Simulation summary

Bi4AsTe4Cl [C2/m, No. 12], nanosheet, 2-layer slab by LDA (remark: doubtful) => work function 4.94 eV
RuCuAl2 [Cmmm, No. 65], neutral aluminum on the ruthenium site (AlRu) (next to 8 Al, 3 Cu and 3 Ru), 32-atom supercell by PBEsol => avg. 1NN radial relaxation around the defect (+ outward, − inward) 0.056 Å, maximum host-atom displacement 0.201 Å
PdNiGeSi [Pmm2, No. 25] by PBE => DOS within ~0.4 eV of E_F 0.293 states/eV per atom
ZrSn3S8 [P2/m, No. 10] by PBE+D3(BJ) => calculated smallest valence-to-conduction band gap at the same k-point 0.919 eV
monoclinic InSe, nanosheet, 2-layer slab by HSE06@PBE => electron affinity 3.76 eV [experiment: InSe (layered, R3m): electron affinity = 4.45 eV (few layers)]
CsLaSi4 [C2221, No. 20] by r²SCAN => DOS within ~0.4 eV of E_F 0.226 states/eV per atom
ScAlO3 [R3c] by PW91 => average electron effective mass 3.24 m_e
alpha-Sr2VO4 [I4/mmm], (001) surface, 18.9 Å film by AM05 => work function 1.24 eV
Si3H, nanosheet, Cl-terminated in place of the outermost H by HSE06@PBE => calculated smallest valence-to-conduction band gap at the same k-point 1.951 eV
GaAl7 [Cmmm], Si substituting for Ga, 1 in 4 by revPBE+D3(BJ) (remark: doubtful: it includes the strain energy of another functional's geometry) => ΔE_sub 0.21 eV
GaAl4P2Sb3 [R3m] by SevenNet-l3i5 (machine-learned potential) => lowest zone-center optical phonon frequency (negative if imaginary) 39.33 cm⁻¹
rock-salt TiN [Fm-3m], (001) surface, 6.4 Å film by PBE => average nearest-neighbor distance 2.062 Å, slab thickness between the outermost nuclei 4.395 Å, minimum interatomic distance 1.993 Å